Simulation summary

| Compound | Symmetry | Case | Method | Volume [Å³ per atom] | measured |
|---|---|---|---|---|---|
| Mo1 N2 W1 | #8 | - | DFT-r2SCAN | 10.1 | - |
| B1 N6 Sc4 Y1 | #156 | - | DFT-r2SCAN | 13.8 | - |
| Cd2 Mg2 Se3 Te1 | #156 | +3.6% biaxial strain in the (0001) plane | DFT-PBE | 31.3 | - |
| wurtzite cadmium(II) sulfide | #186 | - | DFT (LDA) | 24.1 | volume 25.12 Å³/atom (diffraction) |
| hexagonal yttrium(III) oxide | #164 | -1% biaxial strain in the (10-10) plane | DFT-PBEsol | 13.2 | unstrained Y2O3 (Ia-3): volume 14.90 Å³/atom (295 K, diffraction) |
| Cr1 N2 Ti1 | #156 | - | PET-OMat-S (machine-learned potential) | 11.4 | - |
| Ge1 Si3 Sn2 | #44 | +1.6% uniaxial strain along [001] | SCAN | 25.0 | - |
| Ga4 N1 P3 | #8 | +2.4% biaxial strain in the (010) plane | rSCAN | 18.7 | - |
| 2H-molybdenum ditelluride | #194 | - | r²SCAN+rVV10 | 25.7 | volume 24.96 Å³/atom (diffraction) |
| Al1 Cu1 Ni1 Ru1 | #99 | +1% uniaxial strain along [001] | WC | 12.2 | - |
| N2 Nb1 Zr1 | #187 | +0.5% biaxial strain in the (0001) plane | DFT-r2SCAN | 11.5 | - |
| antiperovskite Sc3BPb | - | - | revTPSS | 20.2 | volume 19.75 Å³/atom (diffraction) |